Simulation summary

In experiments on Pd2B (Pnnm), the volume is 12.47 Å³/atom (diffraction). With r2SCAN, we obtain for Pd2B (Pnma, #62) a mean atomic volume of 12.6 Å³ per atom.

Calculations on CaRu2SiAs (P4/nmm) with r²SCAN+rVV10 yield a mean atomic volume of 17.2 Å³ per atom.

Calculations on SrLaMgAg (F-43m, #216) with r2SCAN yield a mean atomic volume of 30.9 Å³ per atom.

Calculations on LaZrN2I (Cmcm) with r²SCAN+rVV10 yield a mean atomic volume of 22.2 Å³ per atom.

With r²SCAN+rVV10, we obtain for KBa2GdO4 (P-42_1c, #114) a mean atomic volume of 20.9 Å³ per atom.

Calculations on hexagonal Sb2Te with r²SCAN+rVV10 yield a mean atomic volume of 31.8 Å³ per atom.

Experimentally, EuAg2Si2 (I4/mmm) has a volume of 19.37 Å³/atom (diffraction). Calculations on EuAg2Si2 (I4/mmm, #139) with r2SCAN yield a mean atomic volume of 19.4 Å³ per atom.

Experiment gives AgBi2S3Cl (P21/m) a volume of 23.39 Å³/atom (diffraction). With PBE, we obtain for AgBi2S3Cl (P2_1/m, #11) a mean atomic volume of 24.1 Å³ per atom.

Experiment gives ScGa3 (Pm-3m) a volume of 17.17 Å³/atom (diffraction). With PBE, we obtain for L12 ScGa3 a mean atomic volume of 17.5 Å³ per atom.

Calculations on Ti5Si3C (P6_3/mcm, #193) with r2SCAN yield a mean atomic volume of 13.8 Å³ per atom.

With r2SCAN, we obtain for BaMn2(PO4)2 (P-3, #147) a mean atomic volume of 15.9 Å³ per atom.

As measured, K3Au3Sb2 (R-3m) has a volume of 29.83 Å³/atom (diffraction). Calculations on K3Au3Sb2 (R-3m) with r2SCAN yield a mean atomic volume of 30.6 Å³ per atom.

With r²SCAN+U, we obtain for Na2ZnO2 (C2/c) a mean atomic volume of 13.2 Å³ per atom.

When CeIr2B2 (Fddd) is measured, the volume is 15.02 Å³/atom (diffraction). Calculations on CeIr2B2 (Fddd, #70) with r2SCAN yield a mean atomic volume of 15.1 Å³ per atom.

Calculations on La2CeO5 (P2_1/m, #11) with r2SCAN yield a mean atomic volume of 15.9 Å³ per atom.

Calculations on Cs2PtHg (P-3m1) with r²SCAN+rVV10 yield a mean atomic volume of 39.3 Å³ per atom.

Calculations on RbCrF6 (R-3, #148) with r²SCAN+U yield a mean atomic volume of 14.9 Å³ per atom.

In the lab, FeSb2 (Pnnm) shows a volume of 20.94 Å³/atom (diffraction). With r2SCAN, we obtain for iron diantimonide (Pnnm, #58) a mean atomic volume of 21.1 Å³ per atom.

With r²SCANh, we obtain for Ca2YH7 (P-3m1, #164) a mean atomic volume of 11.8 Å³ per atom.

With r2SCAN, we obtain for Sr2MnCd2As2O2 (I4/mmm) a mean atomic volume of 19.4 Å³ per atom.

With r²SCAN+U, we obtain for Fr2CdNiF6 (R-3m, #166) a mean atomic volume of 17.7 Å³ per atom.

Experiment gives AgAuTe4 (P2/c) a volume of 27.81 Å³/atom (diffraction). Calculations on AgAuTe4 (P2/c) with r2SCAN yield a mean atomic volume of 29.4 Å³ per atom.

With r²SCAN+U, we obtain for SrLaCuFeO5 (Cc, #9) a mean atomic volume of 13.7 Å³ per atom.

When InPO4 (Cmcm) is measured, the volume is 11.75 Å³/atom (diffraction). Calculations on CrVO4-type indium phosphate with HSE06 yield a mean atomic volume of 12.3 Å³ per atom.

With r²SCAN+rVV10, we obtain for Th3Sn2Se8 (R-3m, #166) a mean atomic volume of 35.4 Å³ per atom.

With r2SCAN, we obtain for CdZnMnTe3 (Imm2, #44) a mean atomic volume of 31.6 Å³ per atom.

With r2SCAN, we obtain for LaCuP (P6_3/mmc, #194) a mean atomic volume of 20.0 Å³ per atom.

With r2SCAN, we obtain for NaAg2TaO4 (P2/c, #13) a mean atomic volume of 14.3 Å³ per atom.

Calculations on KBS2O8 (P1, #1) with HSE06 yield a mean atomic volume of 13.6 Å³ per atom.

Calculations on Ni3GaAl (R-3m, #166) with r2SCAN yield a mean atomic volume of 11.5 Å³ per atom.

Calculations on Cs2BaEuI6 (P31c) with PBE yield a mean atomic volume of 58.9 Å³ per atom.

With r²SCAN+rVV10, we obtain for BaThBr6 (R-3, #148) a mean atomic volume of 38.5 Å³ per atom.